Simulation summary

Q: What does DFT-r2SCAN give for La2Mg3Co2Al (Cm)?
A: The mean atomic volume is 21.2 A^3/atom.

Q: What does DFT-r2SCAN give for CaCuAg (P21/c)?
A: The mean atomic volume is 20.5 A^3/atom.

Q: What does DFT-r2SCAN give for Sn2Ba8P (#12)?
A: The mean atomic volume is 44.4 A^3/atom.

Task: estimate the DFT-r2SCAN result for CuPd4Ni3 (#12).
Answer: mean atomic volume 13.1 A^3/atom

Q: What does r2SCAN+U give for Pu3K2O6 (#12)?
A: The mean atomic volume is 18.9 A^3/atom.

Task: estimate the DFT-r2SCAN result for Co4SmB (#191).
Answer: mean atomic volume 12.5 A^3/atom

Task: estimate the r2SCAN+rVV10 result for AuRb3Cl2 (#139).
Answer: mean atomic volume 36.7 A^3/atom

Q: What does DFT-r2SCAN give for Pd2PtAu8 (C2/m)?
A: The mean atomic volume is 16.8 A^3/atom.

Q: What does r2SCAN+rVV10 give for CsPbPSe4 (P21/m)?
A: The mean atomic volume is 31.1 A^3/atom.

Q: What does DFT-r2SCAN give for WBa3O5I2 (#63)?
A: The mean atomic volume is 24.4 A^3/atom.

Task: estimate the r2SCAN+rVV10 result for ScTbK2Te4 (#10).
Answer: mean atomic volume 33.5 A^3/atom

Q: What does DFT-r2SCAN give for Pd2Hf3Si4 (#12)?
A: The mean atomic volume is 16.2 A^3/atom.

Q: What does r2SCAN+rVV10 give for Pb3SrI2Br6 (#12)?
A: The mean atomic volume is 38.6 A^3/atom.

Task: estimate the r2SCAN+U result for ScCuAgF6 (#15).
Answer: mean atomic volume 14.3 A^3/atom

Task: estimate the DFT-r2SCAN result for Ga3Zn3Ta (#166).
Answer: mean atomic volume 16.6 A^3/atom

Q: What does r2SCAN+rVV10 give for Nd(NH2SO3)3·2H2O (#2)?
A: The mean atomic volume is 10.0 A^3/atom.

Q: What does r2SCAN+rVV10 give for H6O2HfF6 (#15)?
A: The mean atomic volume is 8.9 A^3/atom.

Q: What does DFT-r2SCAN give for PuTh2LaS4 (#10)?
A: The mean atomic volume is 23.7 A^3/atom.

Task: estimate the DFT-r2SCAN result for Cu2PtMg8 (#12).
Answer: mean atomic volume 18.4 A^3/atom

Task: estimate the DFT-r2SCAN result for zinc tetrafluoroberyllate (#82).
Answer: mean atomic volume 16.1 A^3/atom

Task: estimate the DFT-r2SCAN result for Pm2CePN5 (#140).
Answer: mean atomic volume 13.1 A^3/atom

Q: What does r2SCAN+rVV10 give for C18H8Cl2F3N5O2 (#2)?
A: The mean atomic volume is 11.7 A^3/atom.

Task: estimate the DFT-r2SCAN result for plutonium hexaboride (#221).
Answer: mean atomic volume 9.9 A^3/atom
Experiment gives it a volume of 10.14 Å³/atom (diffraction).

Task: estimate the DFT-r2SCAN result for SnTlSrLi (#160).
Answer: mean atomic volume 28.6 A^3/atom